{"formula": "niobium(II) oxide", "sg": "Pm-3m, no. 221", "case": "+3% biaxial strain parallel to (110)", "xc": "SOGGA11", "volume [Å³/atom]": 12.8, "measured": "unstrained NbO (Pm-3m): volume = 12.44 Å³/atom (diffraction)"}
{"formula": "PtPd2Al", "sg": "I4/mcm, no. 140", "xc": "BEEF-vdW", "volume [Å³/atom]": 15.2}
{"formula": "CoAl3", "sg": "P4/mmm, no. 123", "xc": "HSE06", "volume [Å³/atom]": 13.9}
{"formula": "Ba2SrSi6", "sg": "R-3", "xc": "LDA", "volume [Å³/atom]": 23.5}
{"formula": "MgAgZn", "sg": "P-6m2", "xc": "PET-MAD-S 1.6 (machine-learned potential)", "volume [Å³/atom]": 17.3}
{"formula": "AgCuHgSnS4", "sg": "I-4, no. 82", "case": "+1.5% biaxial strain parallel to (100)", "xc": "MACE-MPA-0 (machine-learned potential)", "volume [Å³/atom]": 23.8}
{"formula": "TiZr2Mo", "sg": "Fm-3m", "xc": "LDA", "volume [Å³/atom]": 18.1}
{"formula": "Pd2Cl5F3", "sg": "Cm", "xc": "PBEsol", "volume [Å³/atom]": 18.7}
{"formula": "Cu2C", "sg": "Fm-3m", "xc": "PBEsol", "volume [Å³/atom]": 9.9}
{"formula": "cubic trihafnium tetranitride", "sg": "I-43d, no. 220", "case": "-3% [110] uniaxial strain", "xc": "r2SCAN", "volume [Å³/atom]": 10.7, "measured": "unstrained Hf3N4 (I-43d): volume = 10.75 Å³/atom (diffraction)"}
{"formula": "Ti3Pt3Ge2C", "sg": "I-4m2, no. 119", "xc": "r2SCAN+rVV10", "volume [Å³/atom]": 16.4}
{"formula": "anatase titanium(IV) oxide", "xc": "AM05", "volume [Å³/atom]": 11.4, "measured": "volume = 11.17 Å³/atom (diffraction)"}